| Compound | Space group | System | expt. | Method | Remark | Theoretical least direct gap [eV] |
|---|---|---|---|---|---|---|
| lanthanum dititanate | No. 4 | on the r2SCAN structure | band gap = 3.8 eV (monoclinic perovskite) | r2SCAN0 | - | 5.56 |
| cubic hafnium(IV) nitride | No. 220 | - | band gap = 1.8 eV (at an unstated temperature, by x-ray absorption and emission) | vdW-DF3-opt2 | - | 1.08 |
| Mg4Nb2O9 | P-3c1 | - | - | RPBE | - | 3.64 |
| Zn₂CaN₂ | No. 164 | on the r2SCAN structure | band gap = 1.98 eV (trigonal, isostructural to CaMg2N2, ceramic, 10 K, photoluminescence) | G0W0@r2SCAN, plus r2SCAN's shift by spin-orbit coupling | - | 1.92 |
| Cu₃Ba₂NaS₅ | No. 12 | - | - | HSE06 | - | 2.19 |
| beta-Ge3N4 | P63/m | - | - | r2SCAN0 | - | 4.99 |
| indium(III) chloride | No. 12 | - | - | revTPSS | - | 4.11 |
| K2Cd(CN)4 | Fd-3m | - | - | rVV10 | - | 5.93 |
| CsDyCdSe3 | Cmcm | on the r2SCAN+rVV10 structure | band gap = 2.51 eV (single crystal, (001) face) | LC-ωPBE | 4f levels left out | 7.75 |
| barium manganese fluoride | No. 36 | - | - | HSE06 | - | 5.24 |
| bismuth telluride chloride | No. 186 | on the r2SCAN+rVV10 structure | band gap = 0.77 eV (an absorption edge that doping may raise slightly, at 5 K, by infrared transmission, on thin flakes) | HISS | - | 2.05 |
| Pb₃BiP₃O₁₂ | No. 9 | - | - | HSEsol | - | 5.11 |